Calculated properties

Fe3Ge [Pm-3m, cubic]; RPBE; formation energy -0.1 eV/atom
ringwoodite (Mg2SiO4); WC; volume 10 Å³/atom [measured: volume 9.36 Å³/atom (diffraction)]
GeSi5N8 [Pm]; DFT-PBE (remark: doubtful: it includes the strain energy of another functional's geometry); formation energy -0.9 eV/atom
TiHfSr2O6 [P4/mmm, tetragonal], +1.5% uniaxial strain along [110], other dimensions held; DFT-PBEsol; energy relative to the unstrained cell 2.868 meV/atom; uniaxial stress, positive in tension 4.980 GPa
Ga6ZnSiN8 [Pm, monoclinic]; DFT-r2SCAN; computed smallest direct gap 2.068 eV
NbAs [I4_1md, tetragonal]; DFT-r2SCAN; elastic constant C44 90.10 GPa; Poisson's ratio (Hill average) 0.266; longitudinal speed of sound in a polycrystal 6.130 km/s; transverse speed of sound in a polycrystal 3.460 km/s; elastic Debye temperature 440.6 K [measured: Debye temperature 450 K (Weyl semimetal phase, single crystal, calorimetric, thermal relaxation calorimetry)]
chalcopyrite GaAgSe2, +4.5% biaxial strain in the (001) plane, other dimensions held; PET-MAD-S 1.6+D3(BJ) (machine-learned potential); energy relative to the unstrained cell 34.82 meV/atom; mean in-plane stress, positive in tension 4.608 GPa
Ir3O4 [Fd-3m, cubic]; DFT (LDA); density of states within about 0.4 eV of the Fermi level 0.783 states/eV per atom; largest spin moment on one atom 0.001 μB
L12 Co3Ti; PET-OMat-S (machine-learned potential); lowest optical phonon at the zone centre (negative if imaginary) 190.5 cm⁻¹
Mo3WS2Te6 [Imm2, orthorhombic], -1.5% uniaxial strain along [100]; rev-vdW-DF2; volume 23 Å³/atom
AgTa2 [P-3m1, trigonal]; DFT-PBE (remark: without LO-TO splitting); highest zone-center phonon 143 cm-1
alpha-NaOH [Cmcm]; DFT-PBE (remark: doubtful); hole mass (harmonic mean over directions) 1.427 m_e
Fe2BiScO6 [R3, rhombohedral], spins ferromagnetic; DFT (LDA); computed band gap 0.0 eV
ZrOS [P-4m2, tetragonal]; HSE06@PBE; computed band gap 2.9 eV
CdNi3O4 [Pm-3m]; DFT (LDA); computed band gap 0.0 eV
NaMnSb [P4/nmm], -1% uniaxial strain along [110]; CHGNet 0.3.0 (machine-learned potential); energy relative to the unstrained cell 0.278 meV/atom; uniaxial stress, positive in tension -0.368 GPa